DFT results

* Ga2Cu2TeSe3 in No. 5: HSE06 computed band gap 1.3 eV
* Li2Ti6O13 in C2/m: HSE06 computed band gap 4.6 eV [experiment: band gap = 3.52 eV (powder)]
* SnInS3 in No. 148: HSE06 computed band gap 1.1 eV
* Zn2Ba3P4 in No. 12: r²SCAN+rVV10 computed band gap 0.0 eV
* Cd3Te2S in P3m1: HSE06 computed band gap 1.0 eV
* Y3C in No. 166: rev-vdW-DF2 computed band gap 0.0 eV
* rhombohedral lanthanum nickel manganite in No. 148: HSE06 computed band gap 2.7 eV [experiment: La2NiMnO6 (phase not stated): band gap = 1.08 eV (direct)]
* BiScO3 in C2/c: HSE06 computed band gap 4.0 eV
* ZnMg3O4 in No. 221: HSE06 computed band gap 4.2 eV
* PdSO3 in P21/m: HSE06 computed band gap 2.4 eV
* HgMg2S3 in No. 43: HSE06 computed band gap 2.8 eV
* Ca4AsCl5 in No. 12: r²SCANh computed band gap 2.6 eV